First-principles data

Q: What does HSE06 give for CuNiY (space group No. 51) ((100) biaxial strain, ε = -1%)?
A: The electronic DOS in a window of about ±0.2 eV centered on the Fermi energy is 0.457 states/eV per atom, the energy difference ΔE with respect to the unstrained lattice is 1.000 meV atom⁻¹ and the average in-plane stress (tensile positive) is -0.984 GPa.

Task: estimate the SevenNet-0 (machine-learned potential) result for Nb3V (space group Cmcm) (-2% uniaxial strain along [001]).
Answer: energy difference ΔE with respect to the unstrained lattice 1.793 meV atom⁻¹ and uniaxial tensile stress (negative in compression) -1.612 GPa

Q: What does HSE06 give for Al7Cu6Co (space group No. 10) ((001) biaxial strain, ε = -1.5%)?
A: The computed band gap is 0.0 eV.

Task: estimate the PBEsol result for Rb2GeBr2I2 (space group No. 139) ((001) biaxial strain, ε = +1%).
Answer: me* 0.18 m_0

Q: What does MACE-MPA-0 (machine-learned potential) give for PbRh2Cr (space group No. 139)?
A: The cell volume per atom is 16 Å³ per atom.

Q: What does HSE06 give for Mg2YbWO6 (space group R3) (on the lattice of Mg2ScWO6) (remark: 4f levels left out)?
A: The computed Eg^dir is 5.032 eV.

Q: What does LDA give for C6H8N2 (space group No. 14)?
A: The reciprocal of the direction-averaged inverse hole effective mass is 1.672 m_0.

Q: What does BLYP give for Ga4Al4P5As3 (space group Pmm2) (remark: doubtful: it includes the strain energy of another functional's geometry)?
A: The heat of formation is -0.6 eV/atom.

Q: What does r2SCAN+D3(BJ) give for AlGaSe3 (space group No. 36) (+1% uniaxial strain parallel to [001])?
A: The reciprocal of the direction-averaged inverse hole effective mass is 0.715 m_0, the energy difference ΔE with respect to the unstrained lattice is 0.810 meV atom⁻¹ and the uniaxial tensile stress (negative in compression) is 1.235 GPa.

Q: What does HSE06 give for AlV2 (space group No. 139) (at the lattice parameters of Nb2Al)?
A: The computed band gap is 0.0 eV.

Q: What does SevenNet-0+D3(BJ) (machine-learned potential) give for C52H32N6 (space group No. 2) (external pressure of 1 GPa)?
A: The lowest zone-center optical phonon frequency (negative if imaginary) is 43.95 cm^-1.

Task: estimate the r2SCAN result for 3R-AlAgO2 (uniaxially strained by -2.4% along [1-100], zero transverse strain).
Answer: computed band gap 1.9 eV
In experiments on unstrained AlAgO2 (3-layer polytype, R-3m), the band gap is 3.2 eV (powder, diffuse reflectance).

Task: estimate the LDA result for MgBa2S2Br2 (space group No. 139).
Answer: heat of formation -2.2 eV/atom

Task: estimate the r2SCAN+D3(BJ) result for C12H8N2Te4 (space group No. 2).
Answer: cell volume per atom 13 Å³ per atom

Q: What does BLYP give for Au3W (space group No. 59)?
A: The cell volume per atom is 18 Å³ per atom.

Q: What does r2SCAN+SOC give for In2Ti6N (space group No. 164)?
A: The cell volume per atom is 16 Å³ per atom.

Q: What does r2SCAN give for In3N2As (space group No. 119)?
A: The stiffness matrix element C33 is 111.8 GPa, the stiffness matrix element C44 is 42.02 GPa, the Poisson's ratio from the Hill-averaged bulk and shear moduli is 0.353, the calculated Vickers hardness (empirical relation) is 4.948 GPa, the vL (polycrystal) is 4.730 km/s and the isotropic aggregate VS is 2.255 km/s.

Q: What does MACE-MPA-0 (machine-learned potential) give for RuMnLuGe2 (space group No. 119) (remark: without LO-TO splitting)?
A: The highest phonon wavenumber at q = 0 (without LO–TO splitting) is 249 cm^-1.

Task: estimate the HSE06 result for Zn3Cd2Se3Te2 (space group No. 8) (at the lattice parameters of Mg2Zn3Se3Te2).
Answer: computed band gap 1.7 eV

Task: estimate the SevenNet-0 (machine-learned potential) result for Ge6Si5C5 (space group Cm).
Answer: cell volume per atom 15 Å³ per atom

Task: estimate the PBEsol result for Cd2CaP2 (space group No. 164) ((0001) biaxial strain, ε = -1%).
Answer: energy difference ΔE with respect to the unstrained lattice 2.311 meV atom⁻¹ and average in-plane stress (tensile positive) -1.538 GPa

Task: estimate the HSE06 result for Al4N3P (space group No. 8) (remark: doubtful: it includes the strain energy of another functional's geometry).
Answer: heat of formation -1.0 eV/atom

Q: What does EAM (force field) give for Au3Pt2 (space group No. 166) (external pressure of 2 GPa)?
A: The cell volume per atom is 17 Å³ per atom.

Q: What does r2SCAN+rVV10 give for CsRbOsO4 (space group I-4)?
A: The cell volume per atom is 26 Å³ per atom.

Q: What does r2SCAN give for Ni4CoSr (space group No. 187)?
A: The total magnetic moment per atom is 0.6 μB per atom.

Q: What does HSE06 give for MgMn2SSe2 (space group Imm2) (remark: not the ground state)?
A: The ρ_calc is 3.577 g/cm³, the mean nearest-neighbor separation is 2.519 Å, the unit cell dimension a is 4.143 Å, the b-axis lattice constant is 4.152 Å, the unit-cell parameter c is 17.50 Å and the average of the 4 shortest interatomic distances from the Mn site is 2.544 Å.

Task: estimate the HISS+SOC result for NbNaO2 (space group No. 187) (remark: without LO-TO splitting).
Answer: highest phonon wavenumber at q = 0 (without LO–TO splitting) 668 cm^-1

Task: estimate the vdW-DF2 result for GaAlAu2Ba (space group No. 25) (+3.6% shear, axes [010] and [001]).
Answer: electronic DOS in a window of about ±0.2 eV centered on the Fermi energy 0.594 states/eV per atom

Q: What does PBEsol give for Al2Au2Ba (space group No. 12) (external pressure of 0.5 GPa)?
A: The computed band gap is 0.0 eV.

Task: estimate the PBEsol result for Cu3TaTi2 (space group No. 65).
Answer: computed band gap 0.0 eV

Task: estimate the PBEsol result for SnCoIrMn (space group No. 216) (remark: without LO-TO splitting).
Answer: highest phonon wavenumber at q = 0 (without LO–TO splitting) 217 cm^-1

Q: What does SevenNet-0 (machine-learned potential) give for PdZnLa4N4 (space group No. 65) (remark: without LO-TO splitting)?
A: The highest phonon wavenumber at q = 0 (without LO–TO splitting) is 435 cm^-1.